Calculated properties

Calculations on TaVCN in P31m with r²SCAN yield a density of states within about 0.4 eV of the Fermi level of 0.592 states/eV per atom.
Calculations on VCo₂NiSi₂ in Pmn2₁ with GGA-PBE yield a density of states within about 0.4 eV of the Fermi level of 0.983 states/eV per atom.
With GGA-PBEsol, we obtain for ordered TiNbSi₁.₂₅Ge₀.₇₅ in Pm ([100] axis strained uniaxially by +0.75%) a density of states within about 0.4 eV of the Fermi level of 0.551 states/eV per atom, an energy relative to the unstrained cell of 0.184 meV/atom and a uniaxial stress, positive in tension of 0.573 GPa.
In the lab, TiFe2 (P63/mmc) shows an ordered moment of 1.4 μB (for Fe, the largest, on the 6h site, at 4 K). With SCAN, we obtain for C14 Laves phase TiFe₂ (remark: doubtful) a density of states within about 0.4 eV of the Fermi level of 0.682 states/eV per atom, a spin polarisation near the Fermi level of -19.64 % and a largest spin moment on one atom of 2.365 μB.
With revPBE, we obtain for HfMn₂ in P6₃/mmc a density of states within about 0.4 eV of the Fermi level of 1.270 states/eV per atom.
With PW91, we obtain for Hf₂TiN₃ in P2/m a density of states within about 0.4 eV of the Fermi level of 0.368 states/eV per atom.
Calculations on ordered Hf₀.₅Zr₀.₅N in P4/nmm with LDA yield a density of states within about 0.4 eV of the Fermi level of 0.306 states/eV per atom.
With LDA, we obtain for Ru2CoPdSi8 in R3m a density of states within about 0.4 eV of the Fermi level of 0.368 states/eV per atom.
In experiments on unstrained SrRuO3 (Pnma), the ordered moment is 1.4 μB (for Ru, neutron powder diffraction). Calculations on orthorhombic perovskite SRO (under +3% shear between [010] and [001]) with GGA-PBE yield a density of states within about 0.4 eV of the Fermi level of 0.467 states/eV per atom, a spin polarisation near the Fermi level of -32.64 % and a largest spin moment on one atom of 1.364 μB.
Calculations on V₁₂AlSn₃ in Pmmm (at 20 GPa) with r²SCAN yield a density of states within about 0.4 eV of the Fermi level of 1.079 states/eV per atom.
With GFN1-xTB (tight binding), we obtain for InB₅N₃P₃ in P3m1 a density of states within about 0.4 eV of the Fermi level of 0.083 states/eV per atom.
Calculations on HfZrAl₃C₄ in P-6m2 with LDA (remark: doubtful) yield a density of states within about 0.4 eV of the Fermi level of 0.106 states/eV per atom.
Calculations on Mn2CoAuP2 in Pmn21 with PW91 yield a density of states within about 0.4 eV of the Fermi level of 0.699 states/eV per atom, a spin polarisation near the Fermi level of -7.87 % and a largest spin moment on one atom of 3.376 μB.
With LAK, we obtain for HfTi₅N₆ in C2/m a density of states within about 0.4 eV of the Fermi level of 0.426 states/eV per atom.
With AM05, we obtain for RuIrCo in P3m1 ([11-20] axis strained uniaxially by +2%) a density of states within about 0.4 eV of the Fermi level of 1.229 states/eV per atom and a largest spin moment on one atom of 1.346 μB.
Calculations on WGeSi in C2/m with LAK yield a density of states within about 0.4 eV of the Fermi level of 0.128 states/eV per atom.
With GGA-PBE, we obtain for Fe₃Al₃S₄O₄ in R3m a density of states within about 0.4 eV of the Fermi level of 0.440 states/eV per atom, a spin polarisation near the Fermi level of -15.03 % and a largest spin moment on one atom of 3.082 μB.
Calculations on PdS₂ (palladium disulfide) in Pbca ([001] axis strained uniaxially by -2%) with PBE+D3(BJ) yield a density of states within about 0.4 eV of the Fermi level of 0.236 states/eV per atom.
With GGA-PBEsol, we obtain for NbWTi₂O₈ in Pm a density of states within about 0.4 eV of the Fermi level of 0.430 states/eV per atom.
Calculations on MnFePtNi₉ in P4mm (under +3.6% shear between [110] and [001]) with GGA-PBEsol yield a density of states within about 0.4 eV of the Fermi level of 1.144 states/eV per atom, a spin polarisation near the Fermi level of -41.53 % and a largest spin moment on one atom of 3.242 μB.
Calculations on TaWMo₂P₄ in Pmm2 with GGA-PBE yield a density of states within about 0.4 eV of the Fermi level of 0.447 states/eV per atom.
With WC, we obtain for Zr₈Al₄CN₃ in P-3m1 (cell parameters taken from Ti₈Al₄CN₃) a density of states within about 0.4 eV of the Fermi level of 0.449 states/eV per atom.
With optB88-vdW, we obtain for AuCo₉In₂ in Cmmm (at 6 GPa) a density of states within about 0.4 eV of the Fermi level of 1.458 states/eV per atom, a spin polarisation near the Fermi level of -75.14 % and a largest spin moment on one atom of 1.522 μB.
Calculations on GeWO₅ in Amm2 with SCAN (remark: doubtful) yield a density of states within about 0.4 eV of the Fermi level of 0.099 states/eV per atom.
Calculations on ordered Hf₀.₂₅Ti₀.₇₅Si in Pmn2₁ (-0.5% biaxial strain parallel to (001)) with GGA-PBEsol (remark: doubtful: the average over energy may be far from the value at the Fermi level itself, and can even change the other way) yield a density of states within about 0.4 eV of the Fermi level of 0.354 states/eV per atom.
With GGA-PBE, we obtain for Ca₂ZnGe in Fmmm a density of states within about 0.4 eV of the Fermi level of 0.445 states/eV per atom.
Calculations on cubic dititanium carbide (-1.5% biaxial strain parallel to (001)) with GGA-PBE yield a density of states within about 0.4 eV of the Fermi level of 0.557 states/eV per atom, an energy relative to the unstrained cell of 3.870 meV/atom and a mean in-plane stress, positive in tension of -3.059 GPa.
Calculations on TiMn2 in P63/mmc (+1.2% biaxial strain in the (0001) plane) with r²SCAN yield a density of states within about 0.4 eV of the Fermi level of 0.640 states/eV per atom, a spin polarisation near the Fermi level of -22.61 %, a largest spin moment on one atom of 3.421 μB, an energy relative to the unstrained cell of 4.614 meV/atom and a mean in-plane stress, positive in tension of 3.134 GPa.
With LDA, we obtain for InNa3O2 in Pmmm a density of states within about 0.4 eV of the Fermi level of 0.241 states/eV per atom.
As measured, unstrained MgMn6Sn6 (P6/mmm) has an ordered moment of 2.29 μB (single crystal, for Mn, 5 K, single-crystal neutron diffraction). Calculations on MgMn₆Sn₆ in P6/mmm (+2% (0001) biaxial strain, out-of-plane dimension fixed) with GGA-PBEsol yield a density of states within about 0.4 eV of the Fermi level of 0.626 states/eV per atom, a spin polarisation near the Fermi level of -29.81 %, a largest spin moment on one atom of 2.354 μB, an energy relative to the unstrained cell of 11.26 meV/atom and a mean in-plane stress, positive in tension of 5.231 GPa.
Calculations on FeCo6Pt7 in P4/mmm (-1% biaxial strain in the (001) plane) with GGA-PBE yield a density of states within about 0.4 eV of the Fermi level of 1.102 states/eV per atom, a spin polarisation near the Fermi level of -57.97 %, a largest spin moment on one atom of 2.959 μB, an energy relative to the unstrained cell of 2.798 meV/atom and a mean in-plane stress, positive in tension of -3.472 GPa.
Calculations on Nb₃MoCo₈ in P-4m2 with r²SCAN yield a density of states within about 0.4 eV of the Fermi level of 1.031 states/eV per atom, a spin polarisation near the Fermi level of -10.94 % and a largest spin moment on one atom of 1.719 μB.